DFT results

Crystal, Symmetry, System, observed, Functional, Remark, Atomic volume [Å^3/atom]
CuGaLu, P6_3/mmc, -, -, r2SCAN+SOC, -, 17.8
Nb2Si3C5, R3m, -, -, OFR2, -, 11.9
Ba2Ca2IBr7, Cm, -, -, r2SCAN+D3(BJ), -, 38.9
NbO, Pm-3m, -, volume = 12.44 Å³/atom (diffraction), r2SCAN+D3(BJ), -, 12.4
IrMo, P4/mmm, -, IrMo (Pmma): volume = 14.64 Å³/atom (diffraction), vdW-DF3-opt1, -, 14.7
ordered In0.75Ga0.25P0.75As0.25, Amm2, -, -, GAM, -, 25.9
Ca3OSi, Imma, under biaxial strain of -1% in the (001) plane, unstrained Ca3OSi (Pnma): volume = 20.98 Å³/atom (diffraction), HSE, -, 20.5
Cu2Se3SnTeZn, Cm, under biaxial strain of -1.2% in the (001) plane, -, PET-MAD-S 1.6 (machine-learned potential), -, 24.3
MgAl2GeN4, I-42m, +1.5% biaxial strain in the (100) plane, -, r²SCAN, -, 11.2
AgNaSe, P6_3/mmc, -, -, BEEF-vdW, -, 23.6
ordered Sn0.25Si0.75Pb, Amm2, -, -, HSE, -, 31.6
FeIr2Zr, P4/mmm, -, -, PET-OMat-S (machine-learned potential), -, 15.0
BiTeV, Pmn2_1, -, -, DFT-LDA, not the ground state, 24.1
La3LuO6, P3m1, external pressure of 20 GPa, -, r²SCAN, -, 13.7
ordered Sn0.25Si0.75, P-3m1, +1.5% axial strain in the [0001] direction, -, GFN1-xTB (tight binding), -, 24.3
α-PbO2-type O2Sn, Pbcn, -, O2Sn (P42/mnm): volume = 11.92 Å³/atom (diffraction), GGA-PBEsol, -, 11.9
β1-Ni3Si, -, -1% axial strain in the [110] direction, -, PET-OMAD-S (machine-learned potential), -, 10.3
Ba4ClI4Sb, Immm, -, -, GGA-PBEsol, -, 43.8
Hf2N6NbV3, P-6m2, -, -, r²SCAN, -, 9.9
AgPdPt3, C2/c, -, -, EAM (force field), -, 15.0
In4N3Sb, Pm-3m, -, -, LAK, -, 18.1
chalcopyrite AgGaSe2, I-42d, -, volume = 24.42 Å³/atom (diffraction), LAK, -, 26.4
Hf3Te, Pm-3m, -, -, r²SCAN, -, 21.3
N4V3Zr, I4/mmm, -, -, r2SCAN+SOC, -, 9.6